[GGA-PBE] B2 CdCa (remark: without LO-TO splitting): ω_max(Γ) = 140 cm⁻¹
[GGA-PBE] Tl2CdSe2O6 in R-3m (remark: doubtful): electron effective mass m* = 1.04 m_e
[SevenNet-0 (machine-learned potential)] MnFeCoNi5 in Pmmm: mean atomic volume = 11.1 A^3/atom
[rVV10] Ni₁₁Ge₂Te₄ in P4mm, at p = 2 GPa: lattice parameter a = 3.731 angstrom, lattice parameter c = 19.00 angstrom, mass density = 8.172 g/cm³, average nearest-neighbor distance = 2.522 angstrom, smallest first-neighbour distance of nickel = 2.509 angstrom, longest Ni–neighbour distance in the first coordination sphere = 2.688 angstrom
[GGA-PBEsol] GeO₂ (germanium oxide) in C222₁: mean atomic volume = 16.4 A^3/atom; vs measured: GeO2 (P42/mnm): volume 9.21 Å³/atom (diffraction)
[GGA-PBE] spinel cadmium gallium oxide in Fd3̄m, uniaxial ε_[110] = +2%, ε⊥ = 0: E_strain = 2.749 meV per atom, σ_uniaxial (tensile > 0) = 4.898 GPa
[GGA-PBEsol] ZrMoCN in P3m1, +3% uniaxial strain along [0001]: electronic density of states near the Fermi level (within about 0.2 eV) = 0.629 states/eV per atom, Fermi-surface average of vF = 3.382 10⁵ m/s, E_strain = 10.93 meV per atom, σ_uniaxial (tensile > 0) = 11.18 GPa
[GGA-PBE] beta-tritin tetranitride in P6₃/m, +3% biaxial strain parallel to (0001): E_strain = 19.08 meV per atom, average of the two in-plane principal stresses (tension taken as positive) = 6.071 GPa